First-principles data

| compound | space group | system | theory | computed E<sub>g</sub>^dir [eV] | measured |
|---|---|---|---|---|---|
| CdSb<sub>2</sub>SnS<sub>6</sub> | - | two-dimensional crystal | DFT (PBE) | 1.247 | - |
| inverse spinel MgGa2O4 | Imma | - | PBEsol+D3 | 2.288 | - |
| cubic potassium lead tribromide | Pm-3m, No. 221 | at 2 GPa | GW (G₀W₀@LDA) | 2.349 | - |
| tetragonal Ba<sub>2</sub>ScTaO<sub>6</sub> | P4/mmm, No. 123 | biaxially strained by -1.2% in the (001) plane | HSE06+D3(BJ)-ATM | 2.647 | unstrained Ba2ScTaO6 (Fm-3m): band gap = 4.66 eV (powder, diffuse reflectance) |
| NaBaF3 | Pm-3m | - | HSE06@PBE | 8.390 | - |
| trigonal In<sub>3</sub>GaSe<sub>3</sub>S | P3m1, No. 156 | at 4 GPa | PBEsol+D3 | 0.577 | - |
| InGaSSe | P3m1 | - | PBE+D3(BJ) | 0.540 | - |
| rhombohedral double perovskite Ba<sub>2</sub>BiTaO<sub>6</sub> | - | biaxially strained by -1% in the (0001) plane | hybrid DFT (HSE06) | 3.713 | Ba2BiTaO6 (R-3): band gap = 3.2 eV (film, 40 nm, optical absorption) |
| orthorhombic ordered In<sub>0.25</sub>Al<sub>0.75</sub>Sb | Amm2, No. 38 | in the GaAl<sub>3</sub>Sb<sub>4</sub> lattice | DFT (PBE) | 0.940 | - |
| orthorhombic Ga<sub>3</sub>P<sub>2</sub>As | Imm2, No. 44 | - | GW (G₀W₀@PBE) | 1.895 | - |
| fluorite hafnium dioxide | - | - | DFT (PBEsol) | 3.688 | HfO2 (phase not stated): smallest direct gap = 5.9 eV |
| β-Si3N4 | P63/m | -1% biaxial strain in the (0001) plane | HSE06@PBE | 5.884 | unstrained Si3N4 (c (cubic), Fd-3m): band gap = 4.8 eV |